At the r2SCAN meta-GGA level, SrCaHgF6 in Imm2 shows an atomic volume of 15 Å³/atom.
According to MACE-MPA-0 (machine-learned potential), Zn8Sn3GeO16 in Cm has a formation energy of -1.6 eV/atom.
According to HSE06 hybrid DFT, RbHBrI in Pm (on the lattice of CsHBrI) has a calculated min. direct gap of 4.551 eV.
According to r2SCAN meta-GGA, In4NPSbAs in No. 82 has a formation energy of -0.2 eV/atom.
According to DFT (PBEsol), CuScHf in No. 123 has a bulk elastic modulus of 99 GPa.
At the DFT (PBEsol) level, In3LiBa in No. 119 shows a C33 of 64.94 GPa, a C44 of 25.48 GPa, a Hill-averaged Poisson ratio of 0.231, a longitudinal sound velocity v_l (polycrystalline) of 3.416 km/s, a shear sound speed (polycrystalline) of 2.021 km/s and a Debye temperature from elastic wave velocities of 219.8 K.
According to r2SCAN meta-GGA, In3Ge in No. 139 (lattice parameters set to In3Sn values) has a (ρλ)_c of 7.336 10⁻¹⁶ Ω m².
At the HSE06 hybrid DFT level, La3Y3Zn3AlSn2 in Imm2 shows a formation energy of -0.6 eV/atom.
At the r2SCAN meta-GGA level, InK5O2S in No. 123 shows a formation energy of -1.1 eV/atom.
At the r2SCAN meta-GGA level, Pt2Ir2Pb4C3N in No. 69 shows an average DOS within approximately ±0.4 eV of the Fermi level of 0.360 states/eV per atom.
At the DFT-LDA level, AlZr6O in No. 148 shows an atomic volume of 19 Å³/atom.
At the DFT (PBEsol) level, Fe2YMg2 in No. 139 shows a C13 of 46.01 GPa, a C33 of 106.9 GPa, a C44 of 42.21 GPa, a maximum local spin moment of 1.812 μB and a Hill-averaged Poisson ratio of 0.327.
At the HSE06 hybrid DFT level, AuFe4Sc in No. 216 shows an atomic volume of 15 Å³/atom.
According to HSE06+D3(BJ), MgPb2I6 in C2/m (-1.5% uniaxial strain along [010]) (remark: without LO-TO splitting) has a highest-frequency Γ mode without LO–TO splitting of 218 cm⁻¹.
At the HSE06 hybrid DFT level, TlNa2AsSe4 in No. 121 shows an atomic volume of 30 Å³/atom.
According to r2SCAN meta-GGA, Mo8Ta in No. 139 has a unit-cell parameter a of 9.498 angstrom, a lattice constant c of 3.165 angstrom, a mass density of 11.03 g/cm3, a mean nearest-neighbor separation of 2.718 angstrom, a minimum distance from Mo to its nearest neighbors of 2.692 angstrom and a maximum distance from Mo to its first-shell neighbors of 2.767 angstrom.
At the DFT (PBEsol) level, Rh6ZrSc in No. 123 shows a bulk elastic modulus of 225 GPa.
At the EAM (force field) level, Ag4Pt3Pd2 in No. 42 shows an isotropic shear modulus μ (Hill approximation) of 49.14 GPa, a Young's modulus (Voigt–Reuss–Hill average) of 134.3 GPa, a highest zone-center phonon frequency of the computed cell of 185.8 cm⁻¹, a mixing energy relative to Pd5Ag4 and Pt5Ag4 in the I4/mmm structure of 36.15 meV/atom, a Hill-averaged Poisson ratio of 0.366 and a longitudinal sound velocity v_l (polycrystalline) of 3.967 km/s.
At the HSE06 hybrid DFT level, AlGaNP in No. 160 (pressure: 6 GPa) shows an atomic volume of 15 Å³/atom.
At the MACE-MPA-0 (machine-learned potential) level, Y6Pd2LiAg3 in I4mm (remark: without LO-TO splitting) shows a highest-frequency Γ mode without LO–TO splitting of 280 cm⁻¹.
According to r2SCAN+D3(BJ), WSTe in No. 6 has an atomic volume of 22 Å³/atom.
According to DFT (PBEsol), AlMnV in No. 107 has a softest optical mode frequency at q = 0 (negative if unstable) of 209.9 cm⁻¹.
According to HSE06 hybrid DFT, PtLa2Si3 in No. 5 has an average DOS within approximately ±0.4 eV of the Fermi level of 0.359 states/eV per atom.
At the r2SCAN meta-GGA level, ZrSrN2 in No. 166 (ε_biax = +3.6% in the (0001) plane) shows an atomic volume of 15 Å³/atom.
At the PET-MAD-S 1.6 (machine-learned potential) level, NbW3 in P4/mmm shows a bulk elastic modulus of 201 GPa.
According to r2SCAN meta-GGA, Ca4Mg in I4/m (remark: doubtful: the k-mesh, or the interpolation on it, may be too coarse) has a unit-cell parameter a of 9.757 angstrom and a lattice constant c of 4.062 angstrom.
According to LDA+U, barium monoferrite (Fe2BaS4) has a calculated min. direct gap of 1.675 eV.
At the r2SCAN meta-GGA level, Ba2Se3 in No. 36 shows an atomic volume of 33 Å³/atom.
According to HISS, cubic barium disilicide ((111)-plane biaxial strain: +2%, cell clamped out of plane) has a calculated min. direct gap of 0.518 eV, a ΔE vs. the undeformed cell of 9.311 meV/atom and a mean in-plane stress (negative in compression) of 2.833 GPa. Experiment gives BaSi2 (Pnma) a smallest direct gap of 1.39 eV (film, 500 nm, 295 K, direct absorption edge from photocurrent spectrum).
According to DFT (PBEsol), Y3SeS2 in No. 164 has a C33 of 125.7 GPa, a C44 of 78.24 GPa, a Drude ħω_p (rms average over x, y and z) of 5.452 eV, a Drude plasma frequency for light polarized in the basal plane of 5.514 eV, a c-axis Drude plasma frequency of 5.327 eV and a ρ_0λ averaged over transport directions of 12.68 10⁻¹⁶ Ω m².
According to r2SCAN meta-GGA, RhTi3 in Pm-3m has a calculated E_g of 0.0 eV.
At the DFT (PBEsol) level, InZnCuSe3 in No. 8 shows an isotropic shear modulus μ (Hill approximation) of 24.43 GPa, a Young's modulus (Voigt–Reuss–Hill average) of 64.92 GPa, a Hill-averaged Poisson ratio of 0.329, a longitudinal sound velocity v_l (polycrystalline) of 4.113 km/s, a shear sound speed (polycrystalline) of 2.077 km/s and a Debye temperature from elastic wave velocities of 242.1 K. Measurements on InZnCuSe3 (alloy, F-43m) find a Debye temperature of 223 K (calorimetric, fit of Cp/T against T² below 6 K).